Simulation summary

formula	symmetry	system	functional	remark	result	observed
B4N3P	Cm	-	GGA-PBEsol	-	bulk modulus B_0 170 GPa	-
pyrite-type OsS2	Pa-3	(001) surface, 5.7 Å film	LDA	-	EA 4.71 eV	-
Bi2Sb4Te9	C2/m	2D slab, 1 layer	LDA	doubtful: it includes the strain energy of another functional's geometry	formation energy per atom -0.09 eV/atom	-
Li4AlTaO6	Amm2	(010) surface, 5.2 Å film	PBE0@PBE	-	EA 0.93 eV	-
2H-WS2	P63/mmc	Br substituting for S, under +2.4% of biaxial strain in the (0001) plane, 1 in 16	PBE+D3(BJ)	-	cell length a 3.229 Å; unit-cell parameter c 12.14 Å; ⟨d⟩ from the doped site to its 3 NNs 2.653 Å; ΔV/V (per-atom volumes) 0.729 %	-
Hf2N6Nb3W	P3m1	neutral W-on-Hf antisite (WHf) (site 1 of 2), 48-atom cell, from the pure elements	r2SCAN+D3(BJ)	doubtful: it includes the strain energy of another functional's geometry	energy of formation 2.96 eV	-
Ga4In2S5Se	-	neutral Ga vacancy (VGa) (site 3 of 4) in a sheet, 36-atom cell	r2SCAN+D3(BJ)-ATM	-	work function φ 5.98 eV	-
zinc-blende GeSi	F-43m	-	PET-OMAD-S (machine-learned potential)	-	V/N 21.2 Å^3/atom	-
MoSSe	P63mc	sheet, 1 layer	LDA	-	calculated band-gap energy 1.68 eV	MoSSe (P3m1): optical gap = 1.78 eV (film, 1 layer, 0 K, photoluminescence of the neutral exciton)
PtS4Se2Sn2	P-3m1	-	rev-vdW-DF2	-	calculated widest gap in the density of states around E_F 0.303 eV; calculated HOMO-LUMO gap 0.303 eV	-
Ge7Si3Sn2	P3m1	neutral Sn vacancy (VSn) (next to 4 Ge), 36-atom cell	GGA-PBE	doubtful: the moment doesn't fit the electron count, so bands are partly filled on this k-mesh	net spin magnetic moment per cell 0.656 μ_B; maximum local spin moment 0.092 μ_B	-
Al2GaN3	Cmc21	substitutional C impurity at the N site (CN) (next to 2 Al and 2 Ga), 1 in 18	SCAN	doubtful: it includes the strain energy of another functional's geometry	substitution energy 4.52 eV	-
S5Sb4Se	Cm	2D slab, 1 layer	revPBE+D3(BJ)	doubtful	EA 4.53 eV	-
ZrTaB4	P6/mmm	Hf substituting for Zr, 1 in 4	GGA-PBE	doubtful: it includes the strain energy of another functional's geometry	substitution energy 0.13 eV	-
molybdenum phosphide	P-6m2	-	GGA-PBE	-	density of states within about 0.2 eV of the Fermi energy 0.383 states/eV per atom; Fermi-surface average of v_F 6.297 10⁵ m/s	-
beta-tin(100)	-	8.7 Å film	LDA	-	density of states within about 0.2 eV of the Fermi energy 0.544 states/eV per atom	-
ScInN2	R-3m	(11-20) surface, 9.9 Å film	GGA-PBE	-	EA 3.86 eV	-
AuCu	-	slab cut parallel to the (110) plane, about 10 Å thick	GGA-PBEsol	-	cell length a 3.523 Å; b 4.017 Å; avg. NN distance r_NN 2.637 Å	-
Mg3GaAlO6	R3m	N substituting for O (site 4 of 6), 1 in 24	GGA-PBE	-	substitution energy 4.35 eV	-
CoNi3Si8	Pmmm	neutral Ni self-interstitial (Ni(i)), 24-atom cell, from the pure elements	GGA-PBEsol	-	energy of formation 0.58 eV	-
Cd4SeTe3(11-20)	R3m	11.5 Å film	GGA-PBE	-	avg. NN distance r_NN 2.762 Å; height difference between the highest and lowest nuclei in the film 9.863 Å; shortest interatomic distance d_min 2.616 Å	-
NaCl-type yttrium bismuthide	-	neutral Bi vacancy (VBi), 32-atom cell	GGA-PBEsol	-	mean radial displacement of the defect's first coordination shell (positive outward) 0.014 Å; maximum displacement of a host atom from its unrelaxed position 0.018 Å	-
W3MoSi8	C2/m	neutral H interstitial, 36-atom cell, from the pure elements	GGA-PBEsol	doubtful: it includes the strain energy of another functional's geometry	energy of formation 1.16 eV	-
rubidium hexafluoroantimonate(11-20)	R-3	15.5 Å film	LDA	doubtful: it includes the strain energy of another functional's geometry	surface energy σ 0.18 J/m^2	-
Ga4InSb5	Cm	neutral Ga vacancy (VGa) (site 3 of 4), 30-atom cell, from the pure elements	PBE+D3(BJ)	doubtful: it includes the strain energy of another functional's geometry	energy of formation 1.71 eV	-
AlLi4Sn3Sr4	P3m1	-	SevenNet-l3i5 (machine-learned potential)	-	bulk modulus B_0 26 GPa	-
Se4TaZr	C2/c	-	PBE+D3(BJ)	-	cell length a 12.15 Å; b 7.175 Å; unit-cell parameter c 6.179 Å; interaxial angle β in the conventional cell 90.28 deg	-
GaAl2	C2/c	-	GGA-PBEsol	-	formation energy per atom 0.02 eV/atom	-
C5Ge3Si4Sn4	Pm	-	r²SCAN	-	cell length a 6.363 Å; b 3.532 Å; unit-cell parameter c 12.09 Å; interaxial angle β in the conventional cell 90.01 deg	-
SSeSr2(110)	P4/mmm	15.5 Å film	r²SCAN	-	EA 1.96 eV	-
BCoFe(010)	Ima2	5.0 Å film	GGA-PBEsol	-	calculated band-gap energy 0.00 eV	-
NiPt2	-	slab cut parallel to the (0001) plane, about 13 Å thick ({111} on the underlying cubic axes), with Ir for the outermost Pt	GGA-PBEsol	-	work function φ 5.66 eV	-